At the r2SCAN + SOC level, Ca(O2)Br in C2/m shows a r2SCAN gap with the coupling of 0.66 eV.

According to r²SCAN, CsCo2Se2 in I4/mmm has a largest spin moment within a sphere of 2.09 μB. When CsCo2Se2 (I4/mmm) is measured, the ordered moment is 0.52 μB (single crystal, for Co, SQUID-VSM magnetisation).

At the r²SCAN level, Y6Rh2Sn in Immm shows a magnetic moment of 0.00 μB per atom.

At the r²SCAN level, Na2Mg5(PO4)4 in P-1 shows an elastic constant (C24) of 2.4 GPa, an elastic constant (C25) of 2.1 GPa, an elastic constant (C26) of 1.6 GPa, an elastic constant (C34) of 19.2 GPa, an elastic constant (C35) of -13.1 GPa and an elastic constant (C36) of 7.6 GPa.

According to r²SCAN, Ba2Sr3Mg4 in P-3m1 has a field gradient Vzz (Ba) of 1.48 ×10²¹ V/m², a field gradient's asymmetry (Ba) of 0.00, a quadrupole coupling size (Ba) of 8.47 MHz and a highest NQR line (Ba) of 4.24 MHz.

At the r²SCAN level, Ti3MoB4 in Pm shows an elastic constant (C44) of 249 GPa, an elastic constant (C55) of 197 GPa, an elastic constant (C66) of 208 GPa, an elastic constant (C15) of 5.6 GPa, an elastic constant (C25) of -2.4 GPa and an elastic constant (C35) of 10.8 GPa.

At the r2SCAN+U level, Ba2PrWO6 in C2/m shows an electron effective mass of 0.83 electron masses.

According to r²SCAN, Ti6ON in P-31c (remark: metallic, and in good metals electrons carry most of the heat) has a bulk over shear modulus of 2.19, a longitudinal sound speed of 7.45 km/s, a transverse sound speed of 3.97 km/s, a mean sound speed of 4.44 km/s, a Debye temperature of 552 K and a minimum lattice thermal conductivity of 1.5 W/(m K).